First-principles data

With HSE, we obtain for TiNiSi (space group F-43m, No. 216) (+1.2% uniaxial strain along [001]) a calculated smallest direct gap of 1.743 eV.
Calculations on zincblende AlP (space group F-43m, No. 216) (-1% biaxial strain in the (001) plane) with GFN1-xTB (tight binding) yield a total energy per atom referenced to zero strain of 1.392 meV atom⁻¹ and an average in-plane stress (tensile positive) of -1.057 GPa.
With r²SCAN, we obtain for Li (space group Im-3m) (-4.5% biaxial strain in the (001) plane) a calculated band gap of 0.00 eV. When unstrained Li (bcc, Im-3m) is measured, the band gap is 0 eV (a metal, no gap).
Calculations on YScIn2N4 (space group R-3m, No. 166) with r²SCAN yield a direction-averaged hole mass mh (harmonic mean) of 0.625 m_0.
Calculations on Pt (space group Fm-3m, No. 225) with r²SCAN yield a λe-ph of 0.688 and an electronic MFP λe (T = 300 K) of 5.075 nm. In experiments on it, the electron–phonon coupling constant is 0.6 (empirical, from tunnelling, Tc and specific heat).
With DFT-LDA, we obtain for HfC2 (space group P6/mmm) a near-Fermi-level density of states (DOS, window half-width ≈ 0.2 eV) of 0.280 states/eV per atom and an average Fermi velocity of 8.766 10⁵ m/s.
Calculations on BaGaSiH (space group Cm) with PET-OMAD-S (machine-learned potential) yield an average volume per atom of 20.0 Å3/atom. Measurements on BaGaSiH (P3m1) find a volume of 21.11 Å³/atom (diffraction).
With SevenNet-l3i5 (machine-learned potential), we obtain for ZrSiC2 (space group R3m, No. 160) a min. optical phonon freq. at Γ (imag. as negative) of 148.3 cm⁻¹.
Calculations on rutile SnO2 (+3% biaxial strain in the (001) plane) with GGA-PBEsol yield a min. optical phonon freq. at Γ (imag. as negative) of 127.5 cm⁻¹, an isotropic average of the lattice thermal conductivity tensor at 300 K of 32.54 W m⁻¹ K⁻¹, an in-plane (⊥ c) lattice thermal conductivity at 300 K of 23.76 W m⁻¹ K⁻¹, a κph ∥ c at 300 K of 50.10 W m⁻¹ K⁻¹ and an average κL at 300 K (isotopically pure) of 34.21 W m⁻¹ K⁻¹. Measurements on unstrained SnO2 (P42/mnm) find a thermal conductivity of 30.3 W/(m K) (ceramic, 311 K, 98% SnO2, bulk density 6.62 g/cm3). Measurements on unstrained SnO2 (rutile, P42/mnm) find a thermal conductivity of 55 W/(m K) (in the basal plane). Measurements on unstrained SnO2 (tetragonal, P42/mnm) find a thermal conductivity of 51.4 W/(m K) (single crystal, along c, 298 K, laser flash).
Calculations on CoAl (space group Pm-3m, No. 221) (on the lattice of IrAl) with r²SCAN yield a calculated band gap of 0.00 eV. Experiment gives unstrained CoAl (Pm-3m) a band gap of 0 eV (metallic, no gap).
With r2SCAN+rVV10, we obtain for B2AlP2As (space group P3m1) a near-Fermi-level density of states (DOS, window half-width ≈ 0.2 eV) of 0.207 states/eV per atom.
With r²SCAN, we obtain for AgCuIn2 (space group P3m1, No. 156) a ΔHf of 0.15 eV per atom.
With LDA (VWN), we obtain for 2H-ZnS a calculated smallest direct gap of 2.057 eV. In experiments on it, the band gap is 3.91 eV (2H, 2 K, gap at Gamma).
Calculations on ordered AlP0.5Sb0.5 (space group P-4m2, No. 115) with PBE0 yield a calculated band gap of 1.87 eV.
With DFT-LDA, we obtain for FeB-type LaSi (space group Pnma) a calculated band gap of 0.00 eV. As measured, it has a band gap of 0 eV (metallic, no gap).
With GGA-PBE, we obtain for LiNO3 (space group R-3c, No. 167) an average volume per atom of 10.2 Å3/atom.
With GGA-PBEsol, we obtain for InGaPSb (space group P4mm, No. 99) a near-Fermi-level density of states (DOS, window half-width ≈ 0.2 eV) of 0.343 states/eV per atom, an average Fermi velocity of 8.837 10⁵ m/s, a GH of 13.45 GPa, a Young's modulus (Voigt–Reuss–Hill average) of 37.01 GPa, an elastic tensor component C11 of 65.76 GPa and an elastic tensor component C12 of 44.82 GPa.
With GGA-PBEsol, we obtain for ordered Mg0.5Zn0.5O (space group R-3m, No. 166) (+1.6% uniaxial strain along [1-100]) (remark: without LO-TO splitting) a maximum zone-center phonon frequency (no LO-TO splitting) of 531 cm⁻¹.
With HSE06@PBE, we obtain for PtS (space group P42/mmc) a calculated band gap of 1.54 eV. Experiment gives it an optical gap of 0.8 eV (300 K, direct).
With GLLB-SC, we obtain for akimotoite (MgSiO3) (space group R-3) (at 12 GPa) an electron effective mass m* of 0.46 m_0.
Calculations on CdZnSeTe (space group R3m, No. 160) with GGA-PBEsol yield an average volume per atom of 28.1 Å3/atom.
With GGA-PBEsol, we obtain for β-LiAl (space group Fd-3m, No. 227) an average volume per atom of 15.8 Å3/atom.
With PET-OMAD-S+D3(BJ) (machine-learned potential), we obtain for ordered Sc0.5Al0.5N (space group R-3m, No. 166) (-1.6% biaxial strain in the (0001) plane) an average volume per atom of 9.3 Å3/atom.
With GGA-PBE, we obtain for Rb4BrF3 (space group Pm-3m) an average volume per atom of 30.4 Å3/atom.
With SCAN, we obtain for ordered Cd0.5Zn0.5S (space group P-4m2, No. 115) (+1.2% biaxial strain in the (001) plane) an average volume per atom of 22.2 Å3/atom.
Calculations on LaPb3 (space group Pm-3m) (at 2 GPa) with PET-OMAD-S (machine-learned potential) yield a GH of 8.08 GPa, a Young's modulus (Voigt–Reuss–Hill average) of 23.07 GPa, an elastic tensor component C11 of 54.46 GPa, an elastic tensor component C12 of 53.03 GPa, an elastic tensor component C44 of 23.60 GPa and a ν_VRH of 0.428.
With rSCAN, we obtain for wurtzite Si0.5Ge0.5 (+3.6% biaxial strain in the (0001) plane) an average volume per atom of 22.8 Å3/atom.
With LAK, we obtain for ceria (CeO2) (space group Fm-3m, No. 225) (-2% biaxial strain in the (001) plane) a total energy per atom referenced to zero strain of 15.12 meV atom⁻¹ and an average in-plane stress (tensile positive) of -8.276 GPa.
Calculations on antifluorite Li2Se (space group Fm-3m, No. 225) (+1% biaxial strain in the (111) plane) with GGA-PBEsol yield a unit cell dimension a of 5.978 Å, a mass per unit volume of 2.888 g/cm3, a mean nearest-neighbour distance of 2.571 Å, a shortest Li–X distance (X in the first shell) of 2.571 Å, a maximum distance from Li to its first-shell neighbors of 2.594 Å and a relative change in the (111) interplanar spacing of -0.449 %. In experiments on unstrained Li2Se (Fm-3m), the density is 2.91 g/cm³. In experiments on unstrained Li2Se (cF12, Fm-3m), a = 6.01 Å.
With optB88-vdW, we obtain for B2NP (space group P-4m2, No. 115) (+1.5% uniaxial strain along [001]) an average volume per atom of 9.0 Å3/atom.
With AM05, we obtain for Ti2CO (space group R-3m, No. 166) (on the lattice of Ti2CN) a calculated band gap of 0.00 eV.
Calculations on HfMoC2 (space group P-4m2, No. 115) with r²SCAN yield a near-Fermi-level density of states (DOS, window half-width ≈ 0.2 eV) of 0.463 states/eV per atom and an average Fermi velocity of 4.214 10⁵ m/s.